DFT results

* GaAlS₃ (Cm, No. 8): GGA-PBEsol volume 18.8 A^3/atom
* ScNiAs (F-43m, No. 216): MACE-MPA-0 (machine-learned potential) volume 16.4 A^3/atom
* HfSnZr₂O₆Te₂ (Fmm2, No. 42): GGA-PBEsol volume 19.1 A^3/atom
* MgZnTe2 (P3m1): PET-OMat-S (machine-learned potential) volume 32.0 A^3/atom
* BaIn₂ (P4/nmm, No. 129), [110] axis strained uniaxially by -3%: PBE+D3 volume 33.5 A^3/atom
* HfTaSi2 (P4/mmm): MACE-MPA-0 (machine-learned potential) volume 17.7 A^3/atom
* ordered MoS₁.₇₅Se₀.₂₅ (Pm, No. 6), [010] axis strained uniaxially by +2.25%: PET-OMAD-S+D3(BJ) (machine-learned potential) volume 16.8 A^3/atom
* Zn₃InGaO₆ (R3m, No. 160), [0001] axis strained uniaxially by -1.5%: PET-MAD-S 1.6 (machine-learned potential) volume 11.7 A^3/atom
* Ag₃Cu₃SnSb (Pmm2, No. 25): GGA-PBE volume 17.4 A^3/atom
* TiWRh₂ (P4/mmm, No. 123), (001) biaxial strain, ε = +1.6%: CHGNet 0.3.0 (machine-learned potential) volume 15.1 A^3/atom
* CdZnSeTe (I-4m2, No. 119): SevenNet-0 (machine-learned potential) volume 29.7 A^3/atom
* SnGeSi₂O₈ (P1, No. 1): GGA-PBE volume 16.4 A^3/atom
* YScIn₂N₄ (Pm, No. 6): r²SCAN volume 12.9 A^3/atom
* cubic SrTiO₃: PET-OMat-S (machine-learned potential) volume 12.3 A^3/atom; vs experiment: volume 11.91 Å³/atom (diffraction)
* Ga2AlP3 (I-4m2): MACE-MPA-0 (machine-learned potential) volume 20.8 A^3/atom
* CuCNTe (R3m, No. 160): MACE-MPA-0 (machine-learned potential) volume 23.9 A^3/atom
* RuPdGe₂ (P2₁, No. 4): MACE-MPA-0 (machine-learned potential) volume 14.9 A^3/atom
* α-PtO2 (P-3m1), +3.6% biaxial strain in the (0001) plane: DFT-LDA volume 11.0 A^3/atom
* RuTeSe (Pmn21): WC volume 20.3 A^3/atom
* SnSiO4 (P2), +1% uniaxial strain along [010]: r²SCAN volume 14.0 A^3/atom
* CaPbHfTiO₆ (I-4, No. 82): DFT-LDA volume 12.0 A^3/atom
* In₆WO₁₂ (R-3, No. 148), (0001) biaxial strain, ε = +3%: PET-OMat-S+D3(BJ) (machine-learned potential) volume 13.1 A^3/atom; vs experiment: unstrained In6WO12 (R-3): volume 12.19 Å³/atom (diffraction)
* MoP (P6₃/mmc, No. 194): SevenNet-l3i5 (machine-learned potential) volume 14.5 A^3/atom; vs experiment: MoP (P-6m2): volume 14.35 Å³/atom (diffraction)
* LaBiSc₂O₆ (P3m1, No. 156): GGA-PBE volume 14.0 A^3/atom
* CuPdNiZn (F-43m, No. 216): GGA-PBE volume 13.0 A^3/atom
* Zr2AlC MAX phase (P63/mmc): DFT-LDA volume 16.6 A^3/atom
* Ni₃Pt (R-3m, No. 166): EAM (force field) volume 11.8 A^3/atom
* WMo2 (C2/m), -1% biaxial strain in the (001) plane: EAM (force field) volume 15.6 A^3/atom
* Ca₂TaSnO₆ (P4/mmm, No. 123): GGA-PBEsol volume 13.1 A^3/atom
* MnOsPtGa (R3m, No. 160), [0001] axis strained uniaxially by +3%: GGA-PBE volume 14.5 A^3/atom
* monoclinic HfO₂ (P2₁/c, No. 14): GGA-PBE (remark: doubtful) volume 11.8 A^3/atom; vs experiment: volume 11.53 Å³/atom (diffraction)
* ordered Si₀.₅Ge₀.₅ (P-3m1, No. 164), (0001) biaxial strain, ε = +3%: PET-OMAD-S (machine-learned potential) volume 22.2 A^3/atom